| formula | space group | system | measured | theory | remark | result |
|---|---|---|---|---|---|---|
| AlBAs2 | - | sheet | - | RPBE+D3 | - | calculated E_g (direct) 1.580 eV |
| Zn2PbSn | Pm | - | - | MACE-MPA-0 (machine-learned potential) | doubtful | Hill shear modulus 9.60 GPa; Young's modulus (Voigt–Reuss–Hill average) 26.79 GPa; polycrystalline Poisson's ratio ν (Hill average) 0.396; polycrystalline longitudinal sound velocity 2.601 km s⁻¹; S-wave velocity of the polycrystalline material 1.081 km s⁻¹; θ_D from the mean sound velocity 127.9 K |
| Ba2ZrRuO6 | P4/mmm | - | - | MACE-MPA-0 (machine-learned potential) | - | Hill shear modulus 77.71 GPa; Young's modulus (Voigt–Reuss–Hill average) 200.3 GPa; elastic tensor component C11 262.7 GPa; elastic tensor component C12 100.3 GPa; elastic tensor component C13 104.4 GPa; elastic tensor component C33 282.7 GPa |
| WSe3 | P4/mbm | -1.5% isotropic strain within the (001) plane | - | HSE06@PBE | doubtful: the step to a band edge, which was taken from another method's bands, may not hold here | calculated E_g (direct) 1.125 eV |
| wurtzite InN | P63mc | +3% biaxial strain in the (0001) plane | unstrained InN (P63mc): volume 15.39 Å³/atom (diffraction) | MACE-MPA-0 (machine-learned potential) | - | V/N 16.8 Å³/atom |
| In4Al2P3Sb3 | P3m1 | uniaxially strained by +2.25% along [0001] | - | PBE0 | - | calculated E_g (direct) 0.732 eV |
| LiBiZr2O6 | P4/mmm | - | - | GGA-PBE | - | theoretical density 5.818 g/cm^3; avg. NN distance r_NN 2.225 Å; a-axis lattice constant 4.114 Å; unit-cell parameter c 8.337 Å; ⟨d_NN⟩ (Bi site, 12-fold coordination) 2.804 Å |
| ordered W0.75Mo0.25S0.5Se1.5 | P3m1 | (0001) plane strained biaxially by +1.6%, remaining dimensions unchanged | - | GLLB-SC | - | calculated E_g (direct) 0.535 eV |
| BiScSeTe2 | R3m | - | - | PET-MAD-S 1.6+D3(BJ) (machine-learned potential) | - | ΔE_f -0.97 eV per atom |
| RhPd2 | C2/m | uniaxially strained by -0.75% along [100] | - | PET-MAD-S 1.6 (machine-learned potential) | - | V/N 14.5 Å³/atom |
| Na3NbSe4 | I-43m | - | - | r²SCAN | - | ΔE_f -1.15 eV per atom |
| Ni4SiGe3 | R3 | - | - | MACE-MPA-0 (machine-learned potential) | - | elastic tensor component C44 38.61 GPa |